Simulation summary

1. Sc$_2$BS (10-11) (R-3m): r2SCAN workfunction 2.58 eV
2. Tb$_7$HfS$_{12}$ (Pnnm): r²SCAN+rVV10 net transport spin polarization along the majority-spin direction 0.00 %, rms Fermi velocity 4.42 10⁵ m/s, lowest intraband plasma frequency over all polarization directions 0.67 eV, resistivity–mean free path product 99.9 10⁻¹⁶ Ω m², resistivity × electron MFP, best axis 41.0 10⁻¹⁶ Ω m², worst-axis ρλ product 369.6 10⁻¹⁶ Ω m²
3. Fe$_2$O$_3$ (C2/m), element: Fe: harmonic phonons (r²SCAN+U, with PBEsol+U's Born charges) minimum Γ-point optical phonon frequency using r2SCAN with a Hubbard U correction (imaginary modes negative) 60 cm-1, highest zone-centre mode frequency from r²SCAN+U, neglecting LO–TO splitting 749 cm-1, wavenumber of the softest cell-doubling mode from r²SCAN+U (negative when imaginary) 34 cm-1, largest imaginary phonon frequency (r2SCAN+U, reported as negative, 0 if none) 0 cm-1, maximum phonon frequency ω$_{max}$ calculated with r²SCAN+U 756 cm-1, average phonon frequency (r2SCAN+U) 366 cm-1; vs experimental value: Fe2O3 (corundum-type alpha, R-3c): highest zone-centre phonon 610 cm⁻¹ (powder, Raman spectroscopy)
4. alpha-CuMoO$_4$, temperature: 300: Boltzmann equation in the hybrid HSE06 (remark: without scattering by spins) direction-averaged lattice thermal conductivity κ$_{lat}$ at 300 K from the HSE06 phonon BTE 1.13 W/mK, smallest eigenvalue of κ$_{lat}$ (HSE06, phonon BTE, T = 300 K) 0.68 W/mK, κ$_L$,max/κ$_L$,min at 300 K (HSE06, BTE) 2.41